Computed values

compound & space group & system & expt. & functional & remark & result \\
\hline
AlCu & #166 & - & - & DFT (PBE) & - & density of states N(E) averaged over approximately E$_F$ ± 0.2 eV 0.329 states/eV per atom; mean Fermi velocity ⟨v$_F$⟩ 9.149 10⁵ m/s \\
LiAlGe & #109 & - & LiAlGe (F-43m): volume 17.81 Å³/atom (293 K, diffraction) & PET-OMat-S (machine-learned potential) & - & volume per atom 20.7 A^3/atom \\
TiTa$_2$Ru$_3$ & #123 & - & - & DFT (PBEsol) & - & elastic tensor component C$_{33}$ 348.9 GPa; elastic tensor component C$_{44}$ 90.28 GPa; intraband plasma frequency ω$_p$ (isotropic average) 5.546 eV; Drude ħω_p (ab-plane component) 5.412 eV; ω$_p$ ∥ c 5.804 eV; ρ$_{0λ}$ averaged over transport directions 7.552 10⁻¹⁶ Ω m² \\
magnesium oxide (MgO) & - & - & Poisson's ratio 0.18 (cubic), longitudinal speed of sound 9.7 km/s (periclase, 298 K, isotropic aggregate (VRH)), transverse speed of sound 6.051 km/s (rock salt, 298 K, Hill average of single-crystal elastic constants, ultrasonic pulse), Debye temperature 950 K (from elastic constants, approximate value) & DFT (PBEsol) & - & ν (Hill average) 0.186; longitudinal wave speed c$_L$ in a polycrystal 9.526 km/s; speed of sound (shear waves, polycrystal) 5.914 km/s; elastic Debye temperature θ$_D$ 920.8 K \\
Hf$_3$Be & #194 & - & - & PET-OMAD-S (machine-learned potential) & - & volume per atom 18.4 A^3/atom \\
IrCu & #187 & - & - & DFT (r2SCAN) & - & elastic tensor component C$_{13}$ 153.2 GPa; elastic tensor component C$_{33}$ 383.5 GPa; elastic tensor component C$_{44}$ 58.68 GPa; intraband plasma frequency ω$_p$ (isotropic average) 6.117 eV; Drude ħω_p (ab-plane component) 6.866 eV; ω$_p$ ∥ c 4.242 eV \\
alpha-alane & - & biaxial ε$_∥$ = -0.75%, (0001) plane & unstrained AlH3 (Pnnm): volume 9.52 Å³/atom (293 K, diffraction) & DFT (PBE) & - & volume per atom 8.4 A^3/atom \\
AlB2-type scandium diboride & #191 & - & - & DFT (PBEsol) & without LO-TO splitting & highest phonon wavenumber at q = 0 (without LO–TO splitting) 768 cm-1 \\